DFT results

Formula & Symmetry & System & Functional & Remark & Result & experimental value \\
\hline
MgLu2TiO6 & R-3 & - & DFT (PBEsol) & doubtful: two programs disagree under PBEsol & mean phonon thermal conductivity κph at a temperature of 300 K 3.051 W/(m·K); phonon thermal conductivity κph in the plane normal to c at 300 K 3.254 W/(m·K); κph ∥ c at 300 K 2.646 W/(m·K); mean κ_lat of the monoisotopic crystal at T = 300 K 3.061 W/(m·K) & - \\
wurtzite ZnTe & P63mc & +2.25% shear strain between [1-100] and [11-20] & PET-OMat-S (machine-learned potential) & - & mean phonon thermal conductivity κph at a temperature of 300 K 12.79 W/(m·K); phonon thermal conductivity κph in the plane normal to c at 300 K 12.72 W/(m·K); κph ∥ c at 300 K 12.95 W/(m·K); mean κ_lat of the monoisotopic crystal at T = 300 K 13.19 W/(m·K) & unstrained ZnTe (F-43m): thermal conductivity 18 W/(m K) (300 K), thermal conductivity 0.18 W/(cm K) (300 K, lattice part) \\
SeTe5Zn6 & P-4m2 & - & PET-OMat-S (machine-learned potential) & doubtful & mean phonon thermal conductivity κph at a temperature of 300 K 8.852 W/(m·K); phonon thermal conductivity κph in the plane normal to c at 300 K 9.229 W/(m·K); κph ∥ c at 300 K 8.097 W/(m·K); mean κ_lat of the monoisotopic crystal at T = 300 K 9.084 W/(m·K) & - \\
AlInN4Sc2 & R-3m & under biaxial strain of +1.5% in the (0001) plane & PET-OMAD-S (machine-learned potential) & - & mean phonon thermal conductivity κph at a temperature of 300 K 6.691 W/(m·K); phonon thermal conductivity κph in the plane normal to c at 300 K 7.713 W/(m·K); κph ∥ c at 300 K 4.646 W/(m·K); mean κ_lat of the monoisotopic crystal at T = 300 K 6.694 W/(m·K) & - \\
YScO3 & P21/m & - & r2SCAN meta-GGA & doubtful & mean phonon thermal conductivity κph at a temperature of 300 K 6.372 W/(m·K); mean κ_lat of the monoisotopic crystal at T = 300 K 6.373 W/(m·K) & YScO3 (cubic sesquioxide, Ia-3): thermal conductivity 4.1 W/(m K) (single crystal, undoped) \\
BaCa2Mg6Sb6 & P-31m & - & DFT (PBEsol) & - & mean phonon thermal conductivity κph at a temperature of 300 K 3.546 W/(m·K); phonon thermal conductivity κph in the plane normal to c at 300 K 3.605 W/(m·K); κph ∥ c at 300 K 3.428 W/(m·K); mean κ_lat of the monoisotopic crystal at T = 300 K 3.577 W/(m·K) & - \\
Mg2ZnO3 & I4/mmm & -1.2% uniaxial strain along [110] & r2SCAN meta-GGA & - & mean phonon thermal conductivity κph at a temperature of 300 K 22.10 W/(m·K); phonon thermal conductivity κph in the plane normal to c at 300 K 25.46 W/(m·K); mean κ_lat of the monoisotopic crystal at T = 300 K 22.91 W/(m·K) & - \\
Be3Te4Zn & P-43m & - & r2SCAN meta-GGA & - & mean phonon thermal conductivity κph at a temperature of 300 K 24.24 W/(m·K); mean κ_lat of the monoisotopic crystal at T = 300 K 27.67 W/(m·K) & - \\